Calculated properties

At the GGA-PBEsol level, Ta$_4$Hf$_5$ (space group P$\bar{3}$m1) shows an E$_f$ of 0.15 eV/atom. At the SevenNet-0 (machine-learned potential) level, W$_5$Rh (space group P4/mmm) (on the lattice of Cr5Rh) shows a B$_0$ of 753 GPa. According to BLYP, K$_2$SiH$_6$ (space group Fm$\bar{3}$m) has an average volume per atom of 14.1 Å³/atom. At the r²SCAN level, Co$_2$Pd$_2$GeSi (space group P4mm) shows a D(E) averaged from about 0.2 eV below to about 0.2 eV above E$_F$ of 0.519 states/eV per atom, a spin polarisation in the vicinity of the Fermi level of -50.31 % and a highest spin moment of any atom of 1.550 Bohr magnetons. According to rev-vdW-DF2, VClBr$_3$ (space group Pmn2$_1$) (at 2 GPa) has a magnetic moment per atom of 0.20 Bohr magnetons per atom. According to SOGGA, ZnCdHg$_3$S$_2$Te$_3$ (space group Pm) (+1% biaxial strain in the (001) plane, other dimensions held) has an E(ε) − E(0) of 1.763 meV per atom and a mean biaxial stress (tension positive) of 1.057 GPa. According to GGA-PBEsol, HgZr$_2$Mo (space group P4/mmm) (on the lattice of MgZr2Mo) has a D(E) averaged from about 0.2 eV below to about 0.2 eV above E$_F$ of 0.817 states/eV per atom and an average Fermi velocity of 3.709 10⁵ m/s. At the GGA-PBEsol level, SrAg$_2$GeSi (space group I4mm) shows a calculated band gap E$_g$ of 0.00 eV. According to rVV10, C$_2$H$_4$N$_4$ (space group P2$_1$/c) has a minimum optical phonon frequency ω$_{min}$ at the Γ point (imaginary modes negative) of 40.23 1/cm. According to GGA-PBEsol, LaCo$_2$Ge$_2$ (space group I4/mmm) has an average volume per atom of 16.5 Å³/atom. According to HSE, La$_4$TaAs$_2$Te (space group P2/m) (remark: without LO-TO splitting) has a top zone-centre optical mode of 177 1/cm. At the MEAM (force field) level, PdCu (space group Pnma) shows an average volume per atom of 12.7 Å³/atom. In experiments on PdCu (Pm-3m), the volume is 13.34 Å³/atom (diffraction). At the mBEEF level, HfMoSiC$_3$ (space group P3m1) (remark: doubtful: it includes the strain energy of another functional's geometry) shows an E$_f$ of 0.05 eV/atom. According to WC, Ni2ZnSn4 (space group R-3m) has a D(E) averaged from about 0.2 eV below to about 0.2 eV above E$_F$ of 0.385 states/eV per atom. At the GGA-PBEsol level, Ce2CN2O2 (space group P-3m1) (on the lattice of Yb2CN2O2) shows a calculated band gap E$_g$ of 0.00 eV. According to r2SCAN+rVV10, C6H6 (space group Pbca) (+0.75% biaxial strain in the (010) plane) has a m$_e$* of 1.64 m0. According to r2SCAN-L, MnNi$_5$Cu$_2$ (space group I4/mmm) (at 12 GPa) has a D(E) averaged from about 0.2 eV below to about 0.2 eV above E$_F$ of 0.785 states/eV per atom, a spin polarisation in the vicinity of the Fermi level of -11.39 % and a highest spin moment of any atom of 3.182 Bohr magnetons. According to HSE, InGaAs$_2$ (space group Pmm2) (remark: doubtful) has an average Fermi velocity of 14.43 10⁵ m/s. According to GGA-PBEsol, CrSn$_2$ (space group P6$_2$22) (-1.5% biaxial strain in the (0001) plane) has an average volume per atom of 19.1 Å³/atom. When unstrained CrSn2 (Fddd) is measured, the volume is 19.68 Å³/atom (diffraction). At the r²SCAN level, HfFeCd$_4$ (space group F$\bar{4}$3m) (remark: not the ground state) shows an average volume per atom of 20.0 Å³/atom. At the HSE level, InAl$_5$PAs$_5$ (space group P3m1) shows a calculated lowest direct band-gap energy E$_{dir}$ of 1.883 eV and a direction-averaged hole mass m$_h$ (harmonic mean) of 0.309 m0. According to rVV10, UBiTe (space group P4/nmm) has a magnetic moment per atom of 0.92 Bohr magnetons per atom. Measurements on it find a saturation moment per atom of 0.7333 μB (single crystal, along c, 2 K, VSM magnetisation against field). According to r²SCAN, In$_3$Al$_2$P$_3$As$_2$ (space group Cm) has a D$_{calc}$ of 4.356 g/cm³, a ⟨d$_{NN}$⟩ of 2.441 Å, a lattice parameter a of 13.61 Å, a length of lattice vector b of 4.102 Å, a unit-cell parameter c of 10.07 Å and a lattice angle β of the conventional cell of 119.6 deg. At the WC level, Pd6CoAl2 (space group Fmmm) shows a D(E) averaged from about 0.2 eV below to about 0.2 eV above E$_F$ of 0.850 states/eV per atom, a spin polarisation in the vicinity of the Fermi level of -60.19 % and a highest spin moment of any atom of 1.762 Bohr magnetons. According to r2SCAN+D3(BJ), ordered Al₀.₂₅Ga₀.₇₅Te₀.₂₅Se₀.₂₅S₀.₅ (space group P1) (P1 site ordering, fraction of unlike pairs = 0%) has an average volume per atom of 24.6 Å³/atom. According to BLYP, Ag$_2$CoGeSe$_4$ (space group Pmn2$_1$) (remark: not the ground state) has a D(E) averaged from about 0.4 eV below to about 0.4 eV above E$_F$ of 0.468 states/eV per atom, a spin polarisation in the vicinity of the Fermi level of -44.25 % and a highest spin moment of any atom of 2.048 Bohr magnetons. According to r2SCAN+rVV10, SnC6Si (space group Amm2) has a n(193 nm) of 1.079 and an extinction coefficient at 193 nm of 0.928. According to WC, Cu$_2$BiScSe$_4$ (space group Amm2) has an average volume per atom of 24.7 Å³/atom. At the GGA-PBEsol level, MoMn$_3$Te$_4$ (space group P$\bar{4}$3m) (remark: doubtful) shows a D(E) averaged from about 0.2 eV below to about 0.2 eV above E$_F$ of 0.995 states/eV per atom, a spin polarisation in the vicinity of the Fermi level of 4.88 % and a highest spin moment of any atom of 3.380 Bohr magnetons. At the MACE-MPA-0 (machine-learned potential) level, LiNbRhIn (space group F$\bar{4}$3m) shows a B$_0$ of 154 GPa. According to DD-r2SCANH, LaSeCl (space group Pmmn) has a calculated lowest direct band-gap energy E$_{dir}$ of 3.868 eV. According to evGW0@r2SCAN, BaCaSn$_2$O$_6$ (space group P4/mmm) has a calculated lowest direct band-gap energy E$_{dir}$ of 3.603 eV.